Computed values

r²SCAN0 predicts that ScTaO4 (space group C2/m) has a V/N of 13.5 A^3/atom.

DFT (r2SCAN) gives monoclinic Ir2W5B14 (space group P2_1/m, #11) a V/N of 9.4 A^3/atom.

DFT (r2SCAN) predicts that tetragonal Ta13Zn14S15 (space group P-4m2, #115) has a V/N of 18.5 A^3/atom.

DFT (r2SCAN) gives Sc13Ni4Ga3 (space group P42/nmc) a V/N of 19.6 A^3/atom.

r²SCAN+rVV10 gives monoclinic MgSb2S4 (space group C2/m, #12) a V/N of 25.8 A^3/atom.

Measurements on ThOS (P4/nmm) find a volume of 17.62 Å³/atom (100 K, diffraction). hybrid DFT (HSE06) gives tetragonal ThOS (space group P4/nmm, #129) a V/N of 17.6 A^3/atom.

r²SCAN+rVV10 predicts that orthorhombic RuTlI3 (space group Pnma, #62) has a V/N of 31.2 A^3/atom.

Experimentally, AlAsO4 (P3121) has a volume of 13.61 Å³/atom (173 K, diffraction). DFT (r2SCAN) gives tetragonal AlAsO4 (space group I4_1md, #109) a V/N of 9.0 A^3/atom.

DFT (r2SCAN) predicts that orthorhombic GaInSrO4 (space group Pnma, #62) has a V/N of 12.1 A^3/atom.

r²SCANh gives orthorhombic BiSnCs (space group C222_1, #20) a V/N of 43.7 A^3/atom.

r²SCAN+rVV10 gives tetragonal InCo2Ta2Sb (space group P-4m2, #115) a V/N of 17.1 A^3/atom.

DFT (PBEsol) gives cubic BeOs2Ti (space group Fm-3m, #225) a V/N of 12.8 A^3/atom.

When ZrPbO3 (Pbam) is measured, the volume is 14.25 Å³/atom (300 K, diffraction). PBE0 predicts that antiferroelectric ZrPbO3 has a V/N of 14.3 A^3/atom.

r²SCAN+rVV10 predicts that orthorhombic NH4In4Br5 (space group Cmm2, #35) has a V/N of 23.2 A^3/atom.

r²SCAN+U predicts that triclinic Ni4Mg3O8 (space group P1, #1) has a V/N of 9.5 A^3/atom.

DFT (r2SCAN) predicts that Tl2Ta4O11 (space group C2/c) has a V/N of 12.7 A^3/atom.